Formula  Symmetry  System  Theory  Remark  Result  experiment
double perovskite cesium sodium yttrium chloride  -  -  DFT (PBE)  without LO-TO splitting  highest phonon wavenumber at q = 0 (without LO–TO splitting) 271 cm-1  highest zone-centre phonon = 285 cm⁻¹ (Raman spectroscopy)
cinnabar-type HgSe  P3221  -  r2SCAN meta-GGA  -  bulk modulus K 16 GPa  HgSe (zinc blende, F-43m): bulk modulus = 51.6 GPa (high-pressure elastic constant measurement)
Sn6S5Se  Amm2  -  rev-vdW-DF2  -  formation energy -0.57 eV atom⁻¹  -
chromium vanadate (CrVO4)  Cmmm  started as Cmmm  DFT (PBE)  -  average volume per atom 9.8 Å³/atom  CrVO4 (Cmcm): volume = 11.38 Å³/atom (diffraction)
CsCdF2I  Pmmm  -0.5% biaxial strain in the (001) plane  DFT (PBEsol)  -  calculated Eg^dir 2.135 eV  -
InAl2P2As  P3m1  -  revPBE+D3(BJ)  -  electron effective mass m* 0.34 m_e  -
Ga3Al3As5Sb  P3m1  -  SevenNet-l3i5 (machine-learned potential)  -  C44 25.13 GPa; Voigt-Reuss-Hill Poisson ratio ν_VRH 0.295; hardness (Vickers, empirical estimate) 4.203 GPa; polycrystalline longitudinal sound velocity 4.677 km s⁻¹; transverse elastic wave velocity in the polycrystal 2.520 km s⁻¹; Debye temperature from elastic constants 287.1 K  -
W3Ag2  Fmmm  +2.4% biaxial strain in the (100) plane  PET-MAD-S 1.6 (machine-learned potential)  -  average volume per atom 16.9 Å³/atom  -
Ag2PdBr4  P4/mmm  -  HSE06@PBE  -  calculated Eg^dir 1.933 eV  -
La4FeCuO8  Cmmm  +1.6% biaxial strain in the (010) plane  DFT (PBEsol)  -  average volume per atom 14.4 Å³/atom  -
VRuO3  R3c  -  DFT (PBEsol)  -  calculated band gap Eg 0.00 eV  -
Co4NiSi10  R-3m  -  DFT (PBEsol)  -  average volume per atom 12.6 Å³/atom  -